{"compound": "hexagonal Hf₂SiO", "space_group": "P6₃/mmc", "method": "GGA-PBEsol", "remark": "without LO-TO splitting", "top zone-centre optical mode [cm⁻¹]": 463}
{"compound": "tetragonal As₂CuO₄", "space_group": "P4/ncc", "method": "GGA-PBEsol", "remark": "not the ground state", "DOS near EF (about ±0.4 eV) [states/eV per atom]": 0.168, "spin polarisation in the vicinity of the Fermi level [%]": 19.16, "G_VRH [GPa]": 26.55, "Young's modulus E in the Hill approximation [GPa]": 70.72, "elastic stiffness c11 [GPa]": 113.9, "elastic stiffness c12 [GPa]": 79.36}
{"compound": "BaSrZnF6", "space_group": "Imm2", "method": "GGA-PBEsol", "remark": "doubtful", "orientationally averaged effective hole mass (harmonic average) [m_e]": 4.157}
{"compound": "tetragonal TiZrSb", "space_group": "P4/nmm", "method": "GGA-PBEsol", "bulk resistivity × MFP, basal plane [10⁻¹⁶ Ω m²]": 14.34, "ρλ figure of merit for c-axis transport [10⁻¹⁶ Ω m²]": 33.57, "Hill-averaged Poisson ratio": 0.343}
{"compound": "rhombohedral Ti₂ZrSe₆", "space_group": "R3̄", "system": "+4.5% (0001) biaxial strain", "method": "rVV10", "volume [Å³ per atom]": 25.1}
{"compound": "rhombohedral TiTe₂", "space_group": "R3m", "method": "LDA", "lowest Γ-point phonon frequency excluding acoustic modes (imaginary reported as negative) [cm⁻¹]": 70.91}
{"compound": "monoclinic ZnZr₂N", "space_group": "C2/m", "method": "HSE12s", "DOS near EF (about ±0.4 eV) [states/eV per atom]": 0.379}
{"compound": "rhombohedral CuGeSbTe", "space_group": "R3m", "method": "GGA-PBEsol", "volume [Å³ per atom]": 26.7}
{"compound": "monoclinic SnSc₆Si₂Te₃", "space_group": "C2/m", "method": "OFR2", "formation energy per atom [eV per atom]": -1.00}
{"compound": "cubic PtMn₃", "space_group": "Pm3̄m", "expt.": "ordered moment = 3 μB (for Mn, give or take 0.3, at 77 K, by neutron diffraction, on a powder)", "method": "WC", "DOS near EF (about ±0.2 eV) [states/eV per atom]": 1.180, "mean carrier speed at the Fermi energy [10⁵ m/s]": 3.534, "spin polarisation in the vicinity of the Fermi level [%]": 15.49, "largest local magnetic moment (spin contribution) [μB]": 0.571}
{"compound": "monoclinic Cd₃ZnSSe₂Te", "space_group": "Cm", "system": "+3% [010] uniaxial strain, lateral dimensions fixed", "method": "GGA-PBEsol", "strain energy Es [meV per atom]": 5.787, "uniaxial stress (tension positive) [GPa]": 2.245}
{"compound": "tetragonal AlCa₃N₃", "space_group": "P4/mmm", "method": "WC", "DOS near EF (about ±0.2 eV) [states/eV per atom]": 0.394}
{"compound": "tetragonal Ga₂MgTe₄", "space_group": "P4̄2m", "method": "HSE", "remark": "doubtful: it includes the strain energy of another functional's geometry", "formation energy per atom [eV per atom]": -0.59}
{"compound": "tetragonal InAlN₂", "space_group": "P4̄m2", "method": "PBEsol+D4", "lowest Γ-point phonon frequency excluding acoustic modes (imaginary reported as negative) [cm⁻¹]": 202.4}
{"compound": "BaAuAs", "space_group": "P-6m2", "method": "GGA-PBEsol", "volume [Å³ per atom]": 26.6}
{"compound": "monoclinic AgCrTe₄", "space_group": "P2/m", "method": "r²SCAN", "remark": "not the ground state; without LO-TO splitting", "top zone-centre optical mode [cm⁻¹]": 237}
{"compound": "rhombohedral AuLiH₂", "space_group": "R3̄m", "system": "-3% axial strain in the [112̄0] direction", "method": "vdW-DF2", "lowest Γ-point phonon frequency excluding acoustic modes (imaginary reported as negative) [cm⁻¹]": 136.7}
{"compound": "triclinic NbS₂Br₂", "space_group": "P1̄", "method": "r²SCAN+D3(BJ)-ATM", "formation energy per atom [eV per atom]": -1.16}
{"compound": "tetragonal Co₃Mo", "space_group": "I4/mmm", "system": "in the unit cell of MoPt₃", "method": "GGA-PBEsol", "lowest Γ-point phonon frequency excluding acoustic modes (imaginary reported as negative) [cm⁻¹]": -83.83}
{"compound": "rhombohedral AlVO₂", "space_group": "R3̄m", "method": "r²SCAN", "nearest-neighbor distance averaged over all atoms [Å]": 1.934, "average distance from the Al site to its 2 nearest neighbors [Å]": 1.915}
{"compound": "A15 V3Ga", "space_group": "Pm-3n", "system": "+3.6% shear strain between [110] and [001]", "method": "GGA-PBEsol", "remark": "without LO-TO splitting", "top zone-centre optical mode [cm⁻¹]": 268}
{"compound": "Tl2HgSiSe4", "space_group": "I-42m", "method": "r²SCAN", "computed minimum direct band gap [eV]": 1.229}
{"compound": "tetragonal Bi₂InAu₃", "space_group": "I4/mmm", "method": "r²SCAN", "remark": "doubtful", "DOS near EF (about ±0.2 eV) [states/eV per atom]": 0.462}
{"compound": "triclinic In₂Na₂SiGe₃O₁₂", "space_group": "P1", "method": "SevenNet-0 (machine-learned potential)", "G_VRH [GPa]": 37.40, "Young's modulus E in the Hill approximation [GPa]": 96.82, "Hill-averaged Poisson ratio": 0.294, "longitudinal sound velocity vl (polycrystalline) [km s⁻¹]": 5.284, "polycrystalline transverse sound velocity [km s⁻¹]": 2.852, "Debye temperature from elastic constants [K]": 404.2}
{"compound": "rhombohedral ZrLi₂Cl₆", "space_group": "R3̄", "method": "rVV10", "lowest Γ-point phonon frequency excluding acoustic modes (imaginary reported as negative) [cm⁻¹]": 87.00}
{"compound": "monoclinic PbSi₂", "space_group": "P2/m", "method": "HSEsol", "computed band gap [eV]": 0.00}
{"compound": "tetragonal Zn₂Ni₃W", "space_group": "P4/mmm", "method": "PET-OMat-S (machine-learned potential)", "elastic stiffness c44 [GPa]": 116.6, "Hill-averaged Poisson ratio": 0.306, "longitudinal sound velocity vl (polycrystalline) [km s⁻¹]": 5.037, "polycrystalline transverse sound velocity [km s⁻¹]": 2.663, "Debye temperature from elastic constants [K]": 381.9}
{"compound": "tetragonal AlKSiO₄", "space_group": "I4̄", "expt.": "AlKSiO4 (kalsilite, hexagonal, P63): density = 2.59 g/cm³ (293 K)", "method": "r²SCAN", "length of lattice vector a [Å]": 5.323, "cell length c [Å]": 7.594, "mass per unit volume [g/cc]": 2.442, "nearest-neighbor distance averaged over all atoms [Å]": 1.803}
{"compound": "tetragonal ZnMg₂N₂", "space_group": "I4/mmm", "system": "-2.4% (100) biaxial strain", "method": "mBJ", "computed band gap [eV]": 1.03}
{"compound": "tetragonal TaSi₅Mo₂Ru₄", "space_group": "I4/mmm", "method": "HISS", "volume [Å³ per atom]": 13.1}
{"compound": "HgGeF6", "space_group": "R-3", "method": "vdW-DF2", "remark": "without LO-TO splitting", "top zone-centre optical mode [cm⁻¹]": 554}
{"compound": "Hg3ZnSe4", "space_group": "I-42m", "method": "GGA-PBEsol", "formation energy per atom [eV per atom]": -0.32}